First-principles data

Calculations on cubic HfNiSi (#216) (biaxially strained by +3% in the (001) plane, cell otherwise fixed) with PBEsol yield an average distance from each atom to its closest neighbor of 2.527 Å, a min. Hf–1NN distance of 2.527 Å and a distance from hafnium to the furthest atom in its first coordination sphere of 2.527 Å.
Calculations on monoclinic SnGe$_{2}$Si$_{3}$N$_{8}$ (#6) (biaxially strained by +2.4% in the (001) plane, cell otherwise fixed) with PBEsol yield a calculated energy gap of 2.17 eV.
Calculations on FeMoPSb (P3m1) with WC yield a net magnetization of 0.27 μ_B/atom.
With PBE, we obtain for PbCd3Se2Te2 (Pm) a min. Te–1NN distance of 2.807 Å and a distance from tellurium to the furthest atom in its first coordination sphere of 3.132 Å.
Calculations on tetragonal Fe$_{2}$CoNi (#123) with PBE yield a net magnetization of 1.94 μ_B/atom.
Calculations on WMo3Ni4 (P-6m2) with MACE-MPA-0 (machine-learned potential) (remark: without LO-TO splitting) yield a top zone-centre optical mode of 193 cm-1.
Experiment gives LiInSe2 (Pna21) a band gap of 2.8 eV (295 K, optical absorption). With PBEsol, we obtain for chalcopyrite lithium indium diselenide a calculated energy gap of 1.63 eV.
With PBE, we obtain for trigonal TiWN (#156) (ε_[0001] = -1.5%, uniaxial) a cell volume per atom of 12.2 Å³/atom.
Calculations on trigonal WTi$_{3}$CN$_{3}$ (#156) (ε_[11-20] = +0.5%, uniaxial) with CHGNet 0.3.0 (machine-learned potential) yield an E$_{strain}$ of 0.173 meV atom⁻¹ and a σ$_{uniaxial}$ (tensile > 0) of 1.159 GPa.
With PBE, we obtain for tetragonal ScSnSe$_{2}$I (#119) (ε_[001] = +2%, uniaxial) a cell parameter a of 4.465 Å, a c-axis length of 17.29 Å, a mass per unit volume of 4.323 g/cm³, an average distance from each atom to its closest neighbor of 2.793 Å, a min. Sc–1NN distance of 2.617 Å and a distance from scandium to the furthest atom in its first coordination sphere of 2.617 Å.
Calculations on hexagonal SrAuBi (#194) ((10-10) plane strained biaxially by -0.5%) with PBE yield an E$_{strain}$ of 0.382 meV atom⁻¹ and an average in-plane normal stress (+ tensile, − compressive) of -0.343 GPa.
Calculations on trigonal ZrPtS$_{2}$Se$_{2}$ (#156) with SevenNet-l3i5 (machine-learned potential) (remark: doubtful: it includes the strain energy of another functional's geometry) yield an E$_{f}$ of -0.88 eV per atom.
With PET-MAD-S 1.6 (machine-learned potential), we obtain for rhombohedral GaBSb$_{2}$ (#160) an E$_{f}$ of 0.20 eV per atom.
As measured, Pb (Fm-3m) has a plasma energy of 7.36 eV (Drude fit by eye to infrared optical constants). Calculations on Pb (Fm-3m) with PBEsol yield an electronic density of states near the Fermi level (within about 0.2 eV) of 0.490 states/eV per atom, an average Fermi velocity of 14.37 10⁵ m/s, a direction-averaged ω$_{p}$ of 9.552 eV and an orientationally averaged ρλ figure of merit of 7.917 10⁻¹⁶ Ω m².
Calculations on orthorhombic KNaMn$_{4}$O$_{8}$ (#59) with PBE+U yield a cell volume per atom of 13.5 Å³/atom.
With SevenNet-l3i5 (machine-learned potential), we obtain for Rb3CsCl3I (Pm-3m) (+2% uniaxial strain along [110], other dimensions held) an E$_{strain}$ of 0.829 meV atom⁻¹ and a σ$_{uniaxial}$ (tensile > 0) of 0.305 GPa.
With PBE, we obtain for orthorhombic MnFePtPd$_{5}$ (#47) (in the MnFePtNi$_{5}$ lattice) an average distance from each atom to its closest neighbor of 2.557 Å and a ⟨d$_{NN}$⟩ (Pd site, 12-fold coordination) of 2.566 Å.
Calculations on a 2D sheet of TaSnTe$_{4}$ with PBEsol yield an electronic density of states near the Fermi level (within about 0.2 eV) of 0.280 states/eV per atom.
Calculations on rhombohedral Cs$_{4}$TiGeCl$_{12}$ (#166) with PBE yield a cell volume per atom of 33.1 Å³/atom.
With PBE, we obtain for tetragonal lanthanum oxychloride (#129) ((100) plane strained biaxially by +1.5%) a frequency of the lowest Γ-point optical mode (negative values denote imaginary frequencies) of 93.28 cm-1, a mean electronic dielectric constant ε$_{∞}$ of 4.248 and an isotropically averaged refractive index n(λ → ∞) of 2.061.
Calculations on cubic Mn$_{3}$ZnTe$_{4}$ (#215) (in the ZnCd$_{3}$Te$_{4}$ lattice) with PBEsol yield a net magnetization of 1.87 μ_B/atom.
With SevenNet-0 (machine-learned potential), we obtain for orthorhombic MnCu$_{3}$ (#65) (remark: not the ground state) a cell volume per atom of 12.4 Å³/atom.
Experimentally, unstrained NaInSe2 (R-3m) has a = 3.972, c = 20.89 Å (powder, X-ray diffraction). Calculations on rhombohedral NaInSe$_{2}$ (#166) (ε_[1-100] = -1.2%, uniaxial) with PBEsol yield a cell parameter a of 3.940 Å, a c-axis length of 20.97 Å, a mass per unit volume of 5.186 g/cm³, an average distance from each atom to its closest neighbor of 2.807 Å, a min. Na–1NN distance of 2.998 Å and a distance from sodium to the furthest atom in its first coordination sphere of 3.005 Å.
With PBEsol, we obtain for WO2 (P21/c) a ⟨d$_{NN}$⟩ (W site, 7-fold coordination) of 2.065 Å.